Benchmark for Cs2SbCl6 (I41/amd)

Lattice constant a: expt.: 10.465 Å (powder neutron diffraction) | calculated: GGA-PBEsol 10.34 Å
Lattice constant c: expt.: 21.009 Å (powder neutron diffraction) | calculated: GGA-PBEsol 20.6 Å